{"compound": "2H-NbSe2", "space_group": "P63/mmc", "system": "+1.5% biaxial strain in the (0001) plane", "method": "rVV10", "atomic volume [A^3/atom]": 23.5, "lab value": "unstrained NbSe2 (P63/mmc): volume 21.44 Å³/atom (diffraction)"}
{"compound": "Y2ScRh3Ni3In3", "space_group": "Imm2", "method": "HSE12s", "atomic volume [A^3/atom]": 16.9}
{"compound": "ZnS", "space_group": "R3m", "system": "+4.5% biaxial strain in the (0001) plane", "method": "r²SCAN+D3(BJ)-ATM", "atomic volume [A^3/atom]": 20.6, "lab value": "unstrained ZnS (4-layer polytype, P63mc): volume 19.81 Å³/atom (diffraction)"}
{"compound": "Pt5Al", "space_group": "P-62m", "method": "DFT-PBEsol", "atomic volume [A^3/atom]": 14.8}